DFT results

crystal & space group & functional & volume per atom [A^3/atom] & measured \\
\hline
rock-salt YN & Fm-3m & PBEsol & 14 & volume = 14.50 Å³/atom (diffraction) \\
SiAs2O7 & P6_3/m & PBEsol & 13 & - \\
MgZnO2 & P3m1 & r2SCAN & 12 & - \\
Y2AlInN4 & Pmm2 & PET-OMAD-S (machine-learned potential) & 12 & - \\
RuPtO4 & Cmmm & MACE-MPA-0 (machine-learned potential) & 11 & - \\
ordered AlP0.5As0.5 & R3m & PBE & 22 & - \\
HfGe3Si4O16 & P1 & MACE-MPA-0 (machine-learned potential) & 17 & - \\
LiSbSeS & Pm & PBE & 24 & - \\
ScGaAl2O6 & R3 & LDA & 9 & - \\
Zn4Sn2SiGeN8 & P1 & PET-OMAD-S+D3(BJ) (machine-learned potential) & 12 & - \\
Sr2TiSnO6 & P4/mmm & MACE-MPA-0+D3(BJ) (machine-learned potential) & 13 & - \\
Al4SnSiO10 & Amm2 & r2SCAN & 10 & - \\
Ga2AlPAs2 & Cm & r2SCAN & 22 & - \\
nickel (Ni) & - & PBE & 11 & volume = 10.94 Å³/atom (diffraction) \\
TiAl3O6 & R3 & MACE-MPA-0 (machine-learned potential) & 9 & - \\
thallium lead iodide (TlPbI3) & Cmcm & r2SCAN & 42 & volume = 40.81 Å³/atom (diffraction) \\